DFT results

* Hf2TaNbGe2 in Immm: HSE03 calculated E_gap 0.00 eV
* AsFe3P2Ti3 in P-62m: HSE06 calculated E_gap 0.00 eV
* Ba3IrO6, (010)-oriented film, ~12 Å thick, indexed on the ordered crystal's axes: r2SCAN (remark: not the ground state) calculated E_gap 0.46 eV
* Fe6Ga4Si5Ge3 in Amm2: HSE06 calculated E_gap 0.00 eV
* BaCuPS4 (100) surface in I-4, 6.8 Å thick: HISS calculated E_gap 4.16 eV
* ordered Sc2CS0.5Se0.5 in Amm2: r2SCAN calculated E_gap 0.00 eV
* BaCaZn in P21/m: MS-PBEl calculated E_gap 0.00 eV
* NiAs-type MgTe in P63/mmc: HSE06 calculated E_gap 1.50 eV [experimental value: MgTe (F-43m): band gap = 3.6 eV]
* Cu2Pt6Zn in Fmmm: HISS calculated E_gap 0.00 eV
* Hf2VZn (110) surface in P4/mmm, 11.6 Å thick: HSE06 calculated E_gap 0.00 eV
* Sr2PbGe2 in Cmmm, (100) surface, 4.0 Å film: PBEsol calculated E_gap 0.00 eV
* Ge2Rh5Si (100) surface in Pbam, 8.1 Å thick: HSE06 calculated E_gap 0.00 eV
* CoScSi2Zr (010) surface in C2/m, 7.7 Å thick: PBEsol calculated E_gap 0.00 eV
* Ni7Cu2 in P-31m: r2SCAN calculated E_gap 0.00 eV
* hexagonal CsVCl3 in P63/mmc: HSEsol (remark: not the ground state) calculated E_gap 3.09 eV
* Pd2Si (111) surface in Fm-3m, 13.1 Å thick: HISS calculated E_gap 0.00 eV [experimental value: bulk Pd2Si (P-62m): band gap = 0 eV (a metal, no gap)]
* Rh5W4Zn (110) surface in P4/mmm, 3.9 Å thick: PBEsol calculated E_gap 0.00 eV
* HgTl in Pm-3m: HSE03+SOC calculated E_gap 0.00 eV
* NbSi in P213, (001) surface, 7.5 Å film: HSE06 calculated E_gap 0.00 eV
* ordered Hg0.25Zn0.75S0.75Se0.25 (11-20) surface in R3m, 7.8 Å thick: HISS calculated E_gap 3.05 eV
* KCdFBr2 in P21/m: HSEsol calculated E_gap 4.35 eV
* TaCo in P63/mmc, (10-10) surface, 8.6 Å film: HSE06 calculated E_gap 0.00 eV
* FeRh4Si2 in R-3m: PBEsol+DMFT calculated E_gap 0.00 eV
* BiLaO6PbSn in R3: vdW-DF calculated E_gap 1.90 eV